Simulation summary

HSE06 run on trigonal CdAgNaS2 (space group P3m1) finished: calculated smallest direct gap = 0.864 eV
TASK run on trigonal SnPb2S2Te (space group P-3m1), +2.4% strain along [0001], no Poisson relaxation finished: calculated smallest direct gap = 1.079 eV
r2SCANh run on ferroelectric TaLiO3 (space group R3c) finished: calculated smallest direct gap = 5.193 eV; vs expt.: smallest direct gap 4.9 eV (298 K)
HSE06 run on cubic BAs finished: calculated smallest direct gap = 4.126 eV; vs expt.: smallest direct gap 4.12 eV (zinc blende, 300 K, spectroscopic ellipsometry)
HISS run on monoclinic ordered Cs0.5Rb0.5HS (space group Pm) finished: calculated smallest direct gap = 4.697 eV
QSGW run on 4H-SiC (space group P63mc) finished: calculated smallest direct gap = 4.743 eV; vs expt.: SiC (3C, F-43m): smallest direct gap 6.0 eV (298 K)
vdW-DF-C09 run on trigonal GaSc4YN6 (space group P-3m1), at the lattice parameters of YSc4InN6 finished: calculated smallest direct gap = 1.118 eV
HSE06 run on orthorhombic ordered Ga0.6Al0.4Sb (space group Imm2) finished: calculated smallest direct gap = 1.257 eV; vs expt.: Ga0.6Al0.4Sb (alloy, F-43m): band gap 1.16 eV (300 K, cast ingot, p-type 8.6e17 to 2.8e18 cm-3, optical)